Computed values

[LDA] HfCu₂Al (No. 194), Si replacing Al (SiAl), site fraction 1/8: density of states within about 0.4 eV of the Fermi level = 0.359 states/eV per atom
[PET-OMAD-S (machine-learned potential)] InAlTe₃ (No. 14): volume = 33.1 Å³/atom
[r²SCAN+SOC] Zr₂Ta₃Ge₄ (No. 14), (010) surface, t_film = 3.5 Å: density of states within about 0.2 eV of the Fermi level = 0.870 states/eV per atom
[MS-PBEl] HfZrTi₄N₆ (No. 156), neutral N interstitial (Nᵢ), 48-site supercell: density of states within about 0.4 eV of the Fermi level = 0.361 states/eV per atom
[r²SCAN+rVV10] Sr₂Mn₂OSe₂F₂ (No. 139), Bi replacing Se (BiSe), site fraction 1/8 (remark: doubtful): net spin moment of the cell = 0.111 μB, largest spin moment on one atom = 4.106 μB
[MACE-MPA-0+D3(BJ) (machine-learned potential)] InAl2NP2 (I-4m2): bulk modulus = 109 GPa
[EAM (force field)] ZrPd4Al3 (R-3m), (10-10) surface, 6.3 Å film: surface energy = 1.48 J/m2
[GAM] InAl3As3Sb (P3m1) (remark: doubtful: it includes the strain energy of another functional's geometry): energy of formation = 0.21 eV/atom
[SevenNet-0 (machine-learned potential)] CaCuBN (No. 129), Na replacing Ca (NaCa), site fraction 1/8 (remark: doubtful: it relaxed to a cell whose proportions differ from the given one's by over 8%): substitution energy = 1.85 eV
[SevenNet-0 (machine-learned potential)] BaVAsO₆ (No. 149): bulk modulus = 90 GPa
[r²SCAN] MgRuNiAl (No. 216), (110) surface, t_film = 16.8 Å: work function = 4.39 eV
[HSE06] CaPtAs (P-6m2) (remark: doubtful): density of states within about 0.4 eV of the Fermi level = 0.323 states/eV per atom
[PBEsol] Ce₂In (No. 194), (112̄0) surface, t_film = 8.1 Å: surface energy = 0.94 J/m2
[mBEEF] MgVO₃ (No. 63), S replacing O (S_O) (2-fold site), site fraction 1/24 (remark: doubtful: it includes the strain energy of another functional's geometry): substitution energy = 3.64 eV
[rMS-RPBEl] CuBC₄N₄ (No. 215), Ru replacing Cu (RuCu), site fraction 1/4 (remark: doubtful: it includes the strain energy of another functional's geometry): substitution energy = 2.52 eV
[MACE-MPA-0 (machine-learned potential)] MnFe (No. 164), (101̄0) surface, t_film = 4.2 Å: surface energy = 2.64 J/m2
[MS-B86bl] tetragonal SrTiO3 (I4/mcm), In substituting for Sr, 1 in 8 (remark: doubtful: it includes the strain energy of another functional's geometry): substitution energy = 6.24 eV
[PBEsol] Ir₄CoAl₅ (No. 123), (110) surface, t_film = 6.3 Å: work function = 5.07 eV
[r²SCAN] In₄GaAs₃Sb₂ (No. 8), (010) surface, t_film = 4.4 Å: mean distance to the nearest neighbour = 2.570 Å, distance between the film's outermost nuclei = 3.368 Å, shortest distance between two atoms = 2.393 Å
[r²SCAN] SrTiSn₃ (No. 194): density of states within about 0.4 eV of the Fermi level = 0.594 states/eV per atom
[PBEsol] Lu₂O₃ (No. 167): volume = 13.4 Å³/atom; vs measured: Lu2O3 (I213): volume = 14.02 Å³/atom (diffraction)
[HSE06] W3Ir (Pm-3n): volume = 15.4 Å³/atom
[vdW-DF-cx] Nb₂WAlC₂ (No. 186), Sn replacing Al (SnAl), site fraction 1/8: density of states within about 0.4 eV of the Fermi level = 0.426 states/eV per atom
[r²SCAN] VMoB2 (Pmc21): density of states within about 0.4 eV of the Fermi level = 0.446 states/eV per atom, shear modulus (Hill average) = 212.3 GPa, Young's modulus (Hill average) = 517.4 GPa, energy of mixing from VB and MoB in the Pnma structure = -24.57 meV/atom, Poisson's ratio (Hill average) = 0.219, longitudinal speed of sound in a polycrystal = 9.031 km/s
[PBEsol] CoNi₄Cu₅ (No. 12), (100) surface, t_film = 18.6 Å: density of states within about 0.2 eV of the Fermi level = 1.034 states/eV per atom, spin polarisation near the Fermi level = -62.00 %, largest spin moment on one atom = 1.723 μB
[PBEsol] InAl5As5Sb (Cm), neutral Sb-on-As antisite (site 5 of 5), 36-atom cell, from the pure elements: defect formation energy = 0.67 eV
[PBEsol] BaSrY₂O₅ (No. 8): volume = 16.5 Å³/atom
[PBEsol] Cu₂GeS₃ (No. 36): elastic Debye temperature = 359.6 K; vs measured: Cu2GeS3 (Cc): Debye temperature = 254 K (300 K)
[PET-OMat-S (machine-learned potential)] HfTaC₂ (No. 166), Zr replacing Ta (ZrTa), site fraction 1/7: substitution energy = -0.47 eV
[HSE06] Ag5Cu4 (P31m), (10-10) surface, 4.1 Å film (remark: doubtful: it includes the strain energy of another functional's geometry): surface energy = 1.03 J/m2
[PBEsol] Ta₅W₄Al (No. 123), (110) surface, t_film = 9.2 Å: surface energy = 2.85 J/m2
[HSE06] CaAl₄ (No. 139), La replacing Ca (LaCa), site fraction 1/9: density of states within about 0.4 eV of the Fermi level = 0.286 states/eV per atom